DFT results

FeNi5 (space group Cmmm), (131) surface, ending in FeNi5 over FeNi5
functional: r²SCAN
site-projected magnetic moment of the outermost Ni atoms: 0.83 μ_B
site-projected magnetic moment of the outermost Fe atoms: 3.23 μ_B

4H-SiC (space group P6₃mc), oxygen–oxygen complex (Oᵢ–Oᵢ)
functional: HSE06
total spin moment for q = 0: 0 μ_B
total spin moment for q = -2: 0 μ_B

Y3Co4B4N3 (space group I4/mmm), (001) surface, ending in N over Y
functional: r²SCAN
work function: 2.38 eV

C₃₂H₂₈F₆N₈O₄Zn (space group P-1), sulfur replacing fluorine (S_F), 2i site at (0.5, 1.0, 0.66)
functional: r²SCAN+rVV10 with HSE06 band edges
(0/+1) level relative to the valence band maximum: 1.80 eV
donor ionization energy (0/+1): 3.47 eV
acceptor ionization energy (−1/0): 2.21 eV
(−1/0) level's depth below the conduction band minimum: 3.06 eV

MnNi₅ (space group Cmmm), (0 1 0) face, outermost layer 2 Ni, subsurface MnNi
functional: r²SCAN
site-projected magnetic moment of the outermost Ni atoms: 0.89 μ_B
site-projected magnetic moment of the outermost Mn atoms: 3.51 μ_B

Cu₂(PO₄)F (space group C2/c), fluorine vacancy hopping, ion charge: -1, path: the easiest
functional: r²SCAN on a learned potential's paths
migration barrier Em: 0.05 eV

MoPt₂ (space group Immm), (0 1 1) face, outermost layer Pt, subsurface Mo
functional: r²SCAN
directionally averaged tensile surface stress: 3.8 N/m

CaAl₂O₄ (space group P2₁/m), interstitial oxygen (Oᵢ)
functional: r²SCAN with HSE06 band edges
remark: further charges may be stable
zero-phonon energy for hole capture at a centre of charge -2: 3.82 eV
relaxation energy for hole capture in charge state -2: 1.34 eV
mean phonon energy ħω for hole capture at q = -2: 64 meV
S (Huang–Rhys, lower bound) for h⁺ capture at q = -2: 21.0
classical barrier height Eb for nonradiative h⁺ capture at q = -2: 1.14 eV
luminescence band maximum for radiative capture of a hole by the defect with charge -2: 2.48 eV

dhcp La (space group P63/mmc), (0001) surface, ending in La over La
functional: r²SCAN
work function: 3.22 eV
measured: La (P63/mmc): work function 3.5 eV (photoelectric measurement)

AlN, interstitial nitrogen (Nᵢ)
functional: r²SCAN with HSE06 band edges
number of unpaired electrons (q = +3): 0.00
number of unpaired electrons (q = +2): 1
number of unpaired electrons (q = +1): 2
number of unpaired electrons (q = 0): 1
number of unpaired electrons (q = -1): 0.00
number of unpaired electrons (q = -3): 0.00

SrMgGe (space group Pnma), nitrogen replacing germanium (N_Ge)
functional: r²SCAN with HSE06 band edges
ZPL energy for electron capture by the +1 charge state: 0.23 eV
Franck–Condon relaxation energy on electron trapping by the +1 charge state: 0.23 eV
average phonon energy ⟨ħω⟩ for electron trapping at a defect of charge +1: 22 meV
lower bound to the Huang-Rhys S factor for electron capture at a centre in charge state +1: 10.3
classical ΔEb for nonradiative electron capture at charge +1: 0.00 eV

Lu₂WO₆ (space group P2₁2₁2₁), oxygen vacancy (V_O), position 4a, x/a = 0.09, y/b = 0.84, z/c = 0.03
functional: r²SCAN with HSE06 band edges
number of unpaired electrons (q = +2): 0.00
number of unpaired electrons (q = +1): 1
number of unpaired electrons (q = -1): 1